With DFT-r2SCAN, we obtain for Pt$_4$Bi$_3$SbSe$_4$ in Cm, no. 8 a volume of 23.5 Å³ per atom.

Calculations on chalcopyrite-type ZnSiP$_2$ with DFT-PBEsol yield a volume of 18.7 Å³ per atom.

Calculations on Fe$_4$NiPt$_3$ in I4/mmm, no. 139 with EAM (force field) yield a volume of 12.3 Å³ per atom.

With DFT-PBEsol, we obtain for Al$_2$Ge$_2$O$_7$ in C2/c, no. 15 a volume of 11.5 Å³ per atom. As measured, it has a volume of 11.39 Å³/atom (diffraction).

Calculations on ZrNi$_2$Al$_5$ in I4/mmm, no. 139 with PET-MAD-S 1.6 (machine-learned potential) yield a volume of 14.4 Å³ per atom.

Calculations on YTaGe in P4/nmm, no. 129 with DFT-PBEsol yield a volume of 20.5 Å³ per atom.

Calculations on AlGa$_3$S$_4$F$_4$ in P3m1, no. 156 with r2SCAN+D3(BJ) yield a volume of 19.1 Å³ per atom.

Calculations on Zr$_{10}$Ga$_2$Cd$_3$In in Fmm2, no. 42 with PET-OMat-S (machine-learned potential) yield a volume of 21.7 Å³ per atom.

With DFT-PBEsol, we obtain for Mg$_3$PdIn in C2/m, no. 12 a volume of 20.3 Å³ per atom.

With DFT-r2SCAN, we obtain for BaSrPt in F$\bar{4}$3m, no. 216 a volume of 35.8 Å³ per atom.

With MEAM (force field), we obtain for CoNi$_4$ in R$\bar{3}$m, no. 166 a volume of 10.9 Å³ per atom.

Calculations on SrBiCuS2Te in Cmcm with DFT-PBEsol yield a volume of 25.8 Å³ per atom.

Calculations on ordered Hg$_{0.2}$Zn$_{0.8}$Te in Imm2, no. 44 with DFT-PBEsol yield a volume of 29.1 Å³ per atom.

With DFT-r2SCAN, we obtain for Au$_8$SiGeO$_8$ in P$\bar{4}$, no. 81 a volume of 15.3 Å³ per atom.

Calculations on SnGeSiO$_6$ in P312, no. 149 with DFT-PBEsol yield a volume of 9.7 Å³ per atom.

With DFT-r2SCAN, we obtain for Sr$_2$HgAsSb in Cmc2$_1$, no. 36 a volume of 31.3 Å³ per atom.

With PET-MAD-S 1.6 (machine-learned potential), we obtain for CaMg$_2$CdSe$_4$ in I4/mmm, no. 139 a volume of 22.7 Å³ per atom.

With DFT-r2SCAN, we obtain for Zr$_2$Zn$_3$Al$_2$Sn in F222, no. 22 a volume of 17.4 Å³ per atom.

Calculations on V4CrCo in P4/mmm with r2SCAN+rVV10 yield a volume of 12.2 Å³ per atom.

With DFT-r2SCAN, we obtain for FrNa$_2$LiCu$_2$P$_2$ in C2/m, no. 12 a volume of 24.4 Å³ per atom.

With DFT-HSE06, we obtain for BeZn$_2$S$_3$ in Imm2, no. 44 a volume of 17.9 Å³ per atom.

Calculations on AuBi in P6$_3$/mmc, no. 194 with r2SCAN+SOC yield a volume of 25.7 Å³ per atom.

Calculations on Sr$_3$Ca$_3$As$_4$P$_2$ in P$\bar{6}$2m, no. 189 with DFT-HSE06 yield a volume of 27.9 Å³ per atom.

Calculations on BaHfSe3 in Cmcm with DFT-PBEsol yield a volume of 28.6 Å³ per atom.